Calculated properties

Compound  Space group  System  Theory  Remark  Result  measured
Nb3Mn2Pd  P4/mmm  -  SevenNet-0 (machine-learned potential)  -  formation enthalpy -0.21 eV atom⁻¹  -
3R-MoS2  R3m  +2.4% shear strain between [1-100] and [0001]  r2SCAN+D3(BJ)  -  calculated E<sub>gap</sub> 1.00 eV  -
In<sub>3</sub>GaAs<sub>2</sub>Sb<sub>2</sub>  C2/m  -  LDA  -  calculated E<sub>gap</sub> 0.00 eV  -
SrIn<sub>5</sub>  P6/mmm  applied [11-20]–[0001] shear of +3.38%  HSE06  -  calculated E<sub>gap</sub> 0.00 eV  -
Hf3Zn2CdGa6  C2/m  -  PBEsol  -  longitudinal sound speed in the polycrystalline material 4.432 km s⁻¹; aggregate shear-wave velocity V<sub>S</sub> 2.525 km s⁻¹; elastic Debye temperature θ<sub>D</sub> 328.1 K  -
RbNaAuBi  Ama2  -  r2SCAN+D3(BJ)-ATM  without LO-TO splitting  highest Γ-point phonon frequency 154 cm^-1  -
rock-salt InP  Fm-3m  -  GFN1-xTB (tight binding)  -  volume per atom 20.1 A^3/atom  InP (F-43m): volume = 25.27 Å³/atom (diffraction)
W<sub>2</sub>SnSe<sub>4</sub>STe  Cm  -  r2SCAN+rVV10  -  volume per atom 23.7 A^3/atom  -
La<sub>7</sub>Al  Fm-3m  -  PBEsol  -  formation enthalpy -0.07 eV atom⁻¹  -
ZnAl<sub>3</sub>  C2/m  -  r²SCAN  -  D(E) averaged from about 0.2 eV below to about 0.2 eV above E<sub>F</sub> 0.339 states/eV per atom; average electron speed at the Fermi level 12.84 10⁵ m/s; polarization-averaged intraband plasma energy 11.04 eV; (ρλ)_avg over directions 6.108 10⁻¹⁶ Ω m²  -
CdSnO<sub>3</sub>  P2<sub>1</sub>/m  under uniaxial strain of -2.25% in the [010] direction  HSE12  -  calculated E<sub>gap</sub> 2.91 eV  unstrained CdSnO3 (perovskite): band gap = 3.0 eV
CdZnS<sub>2</sub>  Pmn2<sub>1</sub>  -  PBEsol  -  formation enthalpy -0.72 eV atom⁻¹  -